Simulation summary

According to r2SCAN+D3(BJ), Zn2SO4 [P2/c] has a volume of 13.6 Å³/atom.
According to r2SCAN+D3(BJ), SiS2 [P42/nmc] has a volume of 20.8 Å³/atom. As measured, SiS2 (I-42d) has a volume of 21.34 Å³/atom (diffraction).
According to mBEEF, C8H12S4 [P-1] (external pressure of 1.5 GPa) (remark: doubtful) has an orientationally averaged effective hole mass (harmonic average) of 2.274 m₀.
At the SevenNet-l3i5 (machine-learned potential) level, EuIr2Sb2 [I4/mmm] shows a K0 of 75 GPa.
According to DFT-LDA, ordered Ba0.5Ca0.5RuO3 [Pmn21] has a N(E) within ~0.4 eV of EF of 0.832 states/eV per atom.
At the optB88-vdW level, Cd3Pt3La2 [Amm2] shows an E_f of -0.69 eV atom⁻¹.
According to DFT-LDA, Ca2RuO4 [I4/mmm] has a volume of 11.9 Å³/atom. In experiments on Ca2RuO4 (Pbca), the volume is 12.69 Å³/atom (diffraction).
At the rev-vdW-DF2 level, MgSn2ZnO4 [Pmm2] shows an E_f of -1.59 eV atom⁻¹.
At the WC level, rosiaite-type PbSb2O6 (+1.5% uniaxial deformation along [1-100]) shows a computed minimum direct energy gap of 2.295 eV.
According to GGA-PBEsol, ZnBe3Te3S [Imm2] (ordering with Cm symmetry, 42% of pairs unlike) has an effective mass of electrons of 0.30 m₀.
At the GGA-PBEsol level, FeTiO3 [Pm-3m] (remark: doubtful) shows an E_f of -1.39 eV atom⁻¹. In experiments on FeTiO3 (ilmenite, R-3), the formation enthalpy is -1232 kJ/mol, or -2.5538 eV/atom (298 K).
According to GGA-PBEsol, SnGeSb [P-3m1] has an E_f of 0.17 eV atom⁻¹.